According to GGA-PBE, CuCo2 (space group P-6m2) (on the lattice of RhCo2) has an average nearest-neighbour interatomic distance of 2.517 Å and an average nearest-neighbor distance at the 12-coordinate Cu site of 2.615 Å.

According to GGA-PBE, ZrW3O8 (space group #115) has a formation energy of -2.10 eV/atom.

According to GGA-PBEsol, CdFeO2 (space group #123) has a formation energy of -0.94 eV/atom.

At the GGA-PBE level, NiAs-type PtSn (space group #194) shows a mean atomic volume of 20.8 Å3/atom. Measurements on it find a volume of 19.91 Å³/atom (diffraction).

According to DFT-LDA, Ge2NF (space group #31) has a hole effective mass (harmonic mean over directions) of 0.608 mₑ.

According to GGA-PBEsol, Sr3GaNbO7 (space group #107) (biaxial ε∥ = -2%, (001) plane) has a computed E_gap of 0.57 eV.

According to r²SCAN, RuIrO4 (space group #65) (biaxial ε∥ = -2.4%, (010) plane) has an electronic DOS in a window of about ±0.2 eV centered on the Fermi energy of 0.416 states/eV per atom, a strain energy of 30.78 meV atom⁻¹ and a mean in-plane stress (negative in compression) of -19.85 GPa.

At the GGA-PBEsol level, LiScVS4 (space group P2/m) shows a mean atomic volume of 17.6 Å3/atom.